MS-PBEl predicts that Ca<sub>2</sub>TaSnO<sub>6</sub> (space group R3) (remark: doubtful: it includes the strain energy of another functional's geometry) has a formation energy of -2.47 eV/atom.
r2SCAN gives KInP2S7 (space group C2) (at 0.5 GPa) a calculated E<sub>gap</sub> of 2.53 eV.
GFN1-xTB (tight binding) gives Pt<sub>7</sub>Cu (space group Fm-3m) a V/N of 16.8 Å^3/atom. In experiments on it, the volume is 14.77 Å³/atom (diffraction).
PBEsol gives HfRh<sub>3</sub>B (space group Pm-3m) a calculated density of 12.22 g cm⁻³, a mean NN distance of 2.206 angstrom, a lattice parameter a of 4.075 angstrom and a mean bond length between the Hf site and its 12 nearest neighbours of 2.882 angstrom.